DFT-PBE run on SnSe2 in Pa-3 (remark: doubtful: the cell is unstable against strain in DFT) finished: B_0 = 35 GPa
DFT (LDA) run on hcp Fe in P6_3/mmc finished: B_0 = 349 GPa; vs expt.: Fe (Im-3m): bulk modulus 165 GPa
MACE-MPA-0 (machine-learned potential) run on Ga3La in Pm-3m finished: B_0 = 56 GPa
DFT-PBE run on WC-type NbN in P-6m2 finished: B_0 = 314 GPa; vs expt.: NbN (hexagonal epsilon-NbN, P63/mmc): bulk modulus 373.3 GPa (ceramic, 300 K, ultrasonic interferometry)